## rhombohedral Hf3RuC2N2 (R-3m, no. 166)
PBEsol results
remark: doubtful: the k-mesh, or the interpolation on it, may be too coarse
density of electronic states g(E) within roughly 0.2 eV on either side of the Fermi level: 0.306 states/eV per atom

## L10 NiFe (P4/mmm)
LDA results
density of electronic states g(E) within roughly 0.2 eV on either side of the Fermi level: 0.711 states/eV per atom
avg. Fermi velocity v_F: 4.160 10⁵ m/s
spin polarization near the Fermi level: -18.72 %
highest spin magnetic moment among all atomic sites: 2.409 μB
experiment: NiFe (alloy, Fm-3m): ordered moment = 2.6 μB (for Fe, neutron diffuse scattering)

## monoclinic Co5Cu2 intermetallic (C2/m, no. 12)
r2SCAN results
density of electronic states g(E) within roughly 0.2 eV on either side of the Fermi level: 0.673 states/eV per atom
spin polarization near the Fermi level: -62.88 %
highest spin magnetic moment among all atomic sites: 1.892 μB

## Nb2GaC MAX phase (P63/mmc), +2.4% uniaxial strain along [11-20], other dimensions held
r2SCAN results
density of electronic states g(E) within roughly 0.2 eV on either side of the Fermi level: 0.438 states/eV per atom
strain energy: 7.985 meV per atom
uniaxial tensile stress (negative in compression): 7.173 GPa